DFT results

tetragonal Sc₄As₂O (I4/mmm); r²SCAN+rVV10; bulk modulus: 110 GPa
triclinic Al₃Fe₃Ge₂ (P1̄); r2SCAN meta-GGA; bulk modulus: 109 GPa
cubic InCo₄Lu (F4̄3m); r2SCAN meta-GGA; total magnetic moment per atom: 1.07 μ_B/atom [experimental value: saturation moment per atom = 0.5717 μB (single crystal, 5 K, SQUID magnetometry)]
monoclinic K₂GeTe₄ (P2₁/c); G0W0@r²SCAN (with r²SCAN's spin-orbit coupling added); computed minimum direct gap minus fundamental gap from G0W0 with spin-orbit coupling: 0.09 eV
orthorhombic Nb₂CaO₄ (Pbcm); HSE06 hybrid DFT; computed smallest direct gap: 2.38 eV; computed band gap in the presence of spin-orbit coupling: 2.10 eV
tetragonal Bi₃Sr₅O (I4/mcm); HSE06 hybrid DFT; computed smallest direct gap: 0.13 eV
Al4SiO8 (C2/m); DFT (PBEsol); average volume per atom: 9.6 Å³/atom
orthorhombic TiLaO₃ (Pnma); r2SCAN meta-GGA; bulk modulus: 170 GPa
orthorhombic ordered Ba₀.₅Ca₀.₅TiO₃ (Amm2); r2SCAN meta-GGA; ρ: 5.00 g cm⁻³; E_hull (compound itself excluded from the hull): 33 meV atom⁻¹; cohesive energy: 6.44 eV per atom
BaMg10Al2 (Fmmm), (110) surface; r2SCAN meta-GGA; work function: 3.54 eV
Li2PbSiO4 (I-42m); r2SCAN meta-GGA; ΔHf: -2.32 eV per atom
Ti5VC5 (C2/m), interstitial O; r2SCAN meta-GGA; O binding energy (one added atom): 5.97 eV; lattice volume expansion due to a single oxygen interstitial: -0.1 Å^3; Δμ_tot of the cell upon incorporation of a single O atom: 0.00 μB
Sr2CaUO6 (P21/c), neutral O vacancy, O-rich; r2SCAN meta-GGA; ΔEf: 5.16 eV
tetragonal Au₂Pd₅Y (I4/mmm); r2SCAN meta-GGA; bulk modulus: 150 GPa
parkerite (Bi₂Ni₃S₂), neutral vacant S site (Va_S), S-rich; r2SCAN meta-GGA; ΔEf: 2.19 eV
cubic SrVO3 (Pm-3m); HSE06 hybrid DFT; computed Eg: 0.21 eV